Simulation summary

Formula, Symmetry, System, Method, Volume [Å³/atom], measured
Ta2NbCN2, "P3m1, trigonal", -, optB86b-vdW, 11, -
wurtzite ZnS, "P63mc, hexagonal", at 7.5 GPa, GGA-PBEsol, 18, ZnS (P63mc) at ambient pressure: volume = 19.81 Å³/atom (diffraction)
B2AsSb, "P-4m2, tetragonal", +1% equibiaxial strain in (100), rev-vdW-DF2, 16, -
half-Heusler TiNiSn, -, -, GGA-PBE, 17, volume = 17.47 Å³/atom (diffraction)